Computed values

Eu2GaAl3 [R-3m], (0001) in-plane biaxial strain of -2.25%
functional: r2SCAN meta-GGA
largest spin moment on one atom: 6.500 μB

ZnCd3O4 [P-43m], (001) in-plane biaxial strain of +0.5%
functional: DFT (PBE)
volume: 15.6 Å³/atom

WAsBr, sheet, +1% biaxial strain in its plane
functional: PET-OMAD-S (machine-learned potential)
lowest optical phonon at the zone centre (negative if imaginary): 135.7 cm⁻¹

Hf2ZrSiO8 [I-4m2], (001) in-plane biaxial strain of +1.5%, no out-of-plane cell relaxation
functional: vdW-DF-cx
calculated smallest direct gap: 4.253 eV

t-Te, +1.2% uniaxial deformation along [0001]
functional: r2SCAN meta-GGA
volume: 36.0 Å³/atom
experiment: unstrained Te (P3221): volume 33.77 Å³/atom (diffraction)

B2 PdAl [Pm-3m], external pressure of 5 GPa
functional: revPBE
remark: without LO-TO splitting
highest zone-center phonon frequency: 239 cm-1

cubic Ba2BiTaO6, under uniaxial strain of +1.5% in the [001] direction, other dimensions fixed
functional: PET-MAD-S 1.6+D3(BJ) (machine-learned potential)
energy relative to the unstrained cell: 2.917 meV/atom
uniaxial stress, positive in tension: 3.844 GPa

δ-WN [P-6m2], -1% biaxial strain in the (11-20) plane
functional: DFT (PBEsol)
density of states within about 0.2 eV of the Fermi level: 0.482 states/eV per atom
mean Fermi velocity: 7.348 10⁵ m/s
energy relative to the unstrained cell: 5.305 meV/atom
mean in-plane stress, positive in tension: -8.407 GPa

rock-salt InAs [Fm-3m], +1.6% biaxial strain in the (111) plane, other dimensions held
functional: PBEsol+SOC
density of states within about 0.2 eV of the Fermi level: 0.589 states/eV per atom
mean Fermi velocity: 8.013 10⁵ m/s

NiZn5O6 [P3m1], (0001) in-plane biaxial strain of +2%
functional: rigid-ion Morse (force field)
volume: 11.7 Å³/atom

Mn3Se2 [P4mm], sheared by +2.25% between the [100] and [001] axes
functional: MACE-MPA-0 (machine-learned potential)
energy relative to the unstrained cell: 0.577 meV/atom
shear stress: 0.468 GPa

LuNi2Ge2 [I4/mmm]
functional: r2SCAN meta-GGA
remark: without LO-TO splitting
highest zone-center phonon frequency: 268 cm-1

HfZrBi2Br2, 2D form
functional: HSE06 hybrid DFT
calculated band gap: 0.00 eV

SnTaS2Se2 [P3m1]
functional: optB88-vdW
formation energy: -0.53 eV/atom

SnO [Cmc21], external pressure of 2 GPa
functional: rev-vdW-DF2
mean electron effective mass: 0.26 m_e

HfTi3Se8 [Cmmm]
functional: vdW-DF2
remark: doubtful
density of states within about 0.4 eV of the Fermi level: 0.627 states/eV per atom
spin polarisation near the Fermi level: 54.71 %